First-principles data

Compound	Symmetry	Case	Functional	Remark	Result	expt.
Rh$_{2}$PtTi$_{2}$Al$_{2}$	R3m, rhombohedral	superlattice period 1 + 1	PBEsol	-	cell volume per atom 15 Å^3/atom	-
TaCu2Pd	Pmmn	-	vdW-DF2	-	density of states N(E) averaged over approximately E$_{F}$ ± 0.4 eV 0.495 states/eV per atom	-
Ag$_{8}$InSbBi$_{2}$	P-4m2, tetragonal	superlattice period 2 + 2	PBEsol	-	density of states N(E) averaged over approximately E$_{F}$ ± 0.4 eV 0.317 states/eV per atom	-
HfZrCN	P-6m2, hexagonal	superlattice period 2 + 2	LAK	doubtful: it includes the strain energy of another functional's geometry	heat of formation -1.4 eV per atom	-
LaAuO$_{3}$	Ama2, orthorhombic	-	PBEsol	-	cell volume per atom 15 Å^3/atom	LaAuO3 (Pbcm): volume = 15.02 Å³/atom (diffraction)
AlB2-type titanium diboride	P6/mmm, hexagonal	-	HSE12s	-	calculated band-gap energy 0.0 eV	band gap = 0 eV (a metal, no gap)
FePd$_{5}$	Cmmm, orthorhombic	-	PBEsol	-	net magnetic moment μ 0.8 μB/atom	-
PbZnSeTe	-	sheet, two layers, turned 180°, Se over Zn	r²SCAN+D3(BJ)	-	calculated minimum direct band gap 1.349 eV	-
WIrCo2	Amm2	-	r2SCAN	-	net magnetic moment μ 0.4 μB/atom	-
ordered Ta$_{0.5}$Nb$_{0.5}$MnNi$_{2}$	P4/mmm, tetragonal	superlattice period 1 + 1	MS-B86bl	-	density of states N(E) averaged over approximately E$_{F}$ ± 0.4 eV 0.653 states/eV per atom; spin polarization ratio near the Fermi energy -39.53 %; maximum local spin moment 2.654 μ_B	-
Ti$_{2}$ZnO	Cmcm, orthorhombic	-	r2SCAN	-	heat of formation -1.5 eV per atom	-
TiRh$_{3}$	Pm-3m, cubic	-	HSE06	-	calculated band-gap energy 0.0 eV	band gap = 0 eV (a metal, no gap)
GdDyH6	P-6m2	1 + 1 superlattice	MACE-MPA-0 (machine-learned potential)	-	arithmetic mean of the Voigt and Reuss shear moduli 63.26 GPa; polycrystalline Young's modulus (Hill) 153.9 GPa; highest zone-center phonon frequency of the computed cell 1369 cm^-1; Poisson's ratio ν$_{H}$ in the Hill approximation 0.216; isotropic aggregate V$_{P}$ 5.000 km s⁻¹; shear sound speed (polycrystalline) 3.008 km s⁻¹	-
zincblende gallium(III) nitride	-	-	LDA	-	mean electronic dielectric constant ε$_{∞}$ 5.760; directionally averaged long-wavelength refractive index 2.400; birefringence Δn (n$_{e}$ − n$_{o}$) 0.000	electronic permittivity = 5.35 (zinc blende, single crystal, 300 K), refractive index = 2.25 (zincblende, at 1550 nm)
TaNiPt	C2/m, monoclinic	superlattice period 2 + 2	SevenNet-l3i5 (machine-learned potential)	-	heat of formation -0.5 eV per atom	-
Co$_{2}$CuSn	Amm2, orthorhombic	-	SOGGA	-	density of states N(E) averaged over approximately E$_{F}$ ± 0.4 eV 1.176 states/eV per atom; spin polarization ratio near the Fermi energy -39.38 %; maximum local spin moment 1.069 μ_B	-
CsCl-type HfRu	-	-	RPA@r²SCAN	doubtful: it includes the strain energy of another functional's geometry	heat of formation -0.8 eV per atom	formation enthalpy = -183.6 kJ/mol, or -0.9514 eV/atom (calorimetry)
ordered Mo$_{0.5}$W$_{0.5}$Pt$_{2}$Co	C2/m, monoclinic	superlattice period 2 + 2	PBEsol	-	average nearest-neighbor distance around Mo (CN = 12) 2.688 angstrom; average nearest-neighbor distance around W (CN = 12) 2.684 angstrom	-
InGaP2	P3m1	2 + 2 superlattice	r2SCAN	-	Debye temperature from elastic constants 357.6 K	-
W$_{3}$Sn	Pm-3n, cubic	-	r2SCAN	-	heat of formation 0.4 eV per atom	-
FeNiGe$_{2}$	P6/mmm, hexagonal	superlattice period 2 + 2	PBEsol	-	density of states N(E) averaged over approximately E$_{F}$ ± 0.4 eV 0.666 states/eV per atom; spin polarization ratio near the Fermi energy -34.43 %; maximum local spin moment 1.340 μ_B	-
Mo$_{6}$AlPt	Pm-3, cubic	superlattice period 1 + 1	LDA	-	density of states N(E) averaged over approximately E$_{F}$ ± 0.4 eV 0.750 states/eV per atom	-
CaMgTaN$_{3}$	C2, monoclinic	-	PBEsol	-	cell volume per atom 14 Å^3/atom	-
Ta$_{3}$Ti$_{3}$Ge$_{2}$	R32, rhombohedral	superlattice period 1 + 1	LDA	-	density of states N(E) averaged over approximately E$_{F}$ ± 0.4 eV 1.249 states/eV per atom	-